Formula	Symmetry	experiment	Method	Result
Li2CePuCl8	P2/m	-	r2SCAN+U shifted to the HSE06 gap	refractive index at 589 nm (at 42° from a) 1.66; refractive index at 589 nm (along b) 1.72; refractive index at 589 nm (at 43° from c) 1.73
Cs2HfMo3O12	C2/c	Cs2HfMo3O12 (Cc): volume = 19.41 Å³/atom (diffraction)	DFT (r2SCAN)	volume 19.6 Å³/atom
Sb4As2Se3	C2/m	-	r2SCAN+rVV10	interband ε2 (3 eV) 20; interband ε2 (5 eV) 5.6
Sr2Ag3AuSn4	P-4m2	-	DFT (r2SCAN)	states at Fermi level with spin-orbit coupling 0.38 per eV per atom